Simulation summary

According to r²SCAN, Na2SiSe3 in C2/m has a shear modulus μ of 6 GPa and a Young's modulus of 15 GPa.

According to r²SCAN, GaZnGd in P63mc has a shear modulus μ of 60 GPa and a Young's modulus of 143 GPa.

At the r²SCAN level, Ga4CuNi2 in P4/mmm shows a shear modulus μ of 47 GPa and a Young's modulus of 127 GPa.

When FeV (Pm-3m) is measured, the shear modulus is 65.6 GPa (ultrasonic pulse-echo). At the GGA-PBE level, FeV in Pm-3m shows a shear modulus μ of 62 GPa and a Young's modulus of 170 GPa.

According to r2SCAN+rVV10, ThPb2XeO4 in P4/mmm has a shear modulus μ of 21 GPa and a Young's modulus of 50 GPa.

At the r²SCAN level, InNi4Sc in F-43m shows a shear modulus μ of 69.9 GPa and a Young's modulus of 184 GPa.

According to r2SCAN+rVV10, BaHgPb in P63/mmc has a shear modulus μ of 18 GPa and a Young's modulus of 46 GPa.

According to r²SCAN, NiAs-type IrTe has a shear modulus μ of 27 GPa and a Young's modulus of 77 GPa.

At the r²SCAN level, CrW2VB6 in Amm2 (no spin) shows a shear modulus μ of 201 GPa and a Young's modulus of 499 GPa.

According to r2SCAN+rVV10, AlKGe3O8 in P42/m has a shear modulus μ of 74 GPa and a Young's modulus of 196 GPa.

At the r²SCAN level, Li4TeO5 in P-1 shows a shear modulus μ of 60 GPa and a Young's modulus of 144 GPa.

At the r2SCAN+U level, NbCoBa2O6 in I4/mmm shows a shear modulus μ of 87 GPa and a Young's modulus of 218 GPa.

At the r2SCAN+rVV10 level, SnHgSe2 in R-3m shows a shear modulus μ of 15 GPa and a Young's modulus of 37 GPa.

At the r²SCAN level, Eu2GeS4 in P21 shows a shear modulus μ of 13 GPa and a Young's modulus of 33 GPa.

According to r²SCAN, Zn5Au4Ir in P4/mmm has a shear modulus μ of 34 GPa and a Young's modulus of 94 GPa.

At the r2SCAN+U level, InNiCsF6 in F-43m shows a shear modulus μ of 42.3 GPa and a Young's modulus of 109 GPa.

As measured, SrTiO3 (Pm-3m) has a Young's modulus of 285 GPa. As measured, SrTiO3 (perovskite, Pm-3m) has a shear modulus of 117 GPa (isotropic aggregate value). According to GGA-PBE, cubic SrTiO3 in Pm-3m (no spin) has a shear modulus μ of 109 GPa and a Young's modulus of 269 GPa.

According to r²SCAN, PtV2B2 in Cmmm has a shear modulus μ of 139 GPa and a Young's modulus of 355 GPa.

According to r²SCAN, wolframite-type scandium orthotantalate has a shear modulus μ of 79 GPa and a Young's modulus of 209 GPa.

Measurements on Nd (dhcp, P63/mmc) find a Young's modulus of 38 GPa. Measurements on Nd (hexagonal, P63/mmc) find a shear modulus of 16.3 GPa. At the GGA-PBE level, fcc neodymium (no spin) shows a shear modulus μ of 20 GPa and a Young's modulus of 50 GPa.

According to r2SCAN+rVV10, ZnCs2Si2As4 in P42/mcm has a shear modulus μ of 23 GPa and a Young's modulus of 57 GPa.

At the GGA-PBE level, MgEuLa in Fmmm shows a shear modulus μ of 8 GPa and a Young's modulus of 22 GPa.

According to r²SCAN, ZnMo2N in P-3m1 has a shear modulus μ of 71 GPa and a Young's modulus of 192 GPa.

At the GGA-PBE level, SnRu5W2B2 in P4/mbm shows a shear modulus μ of 146 GPa and a Young's modulus of 373 GPa.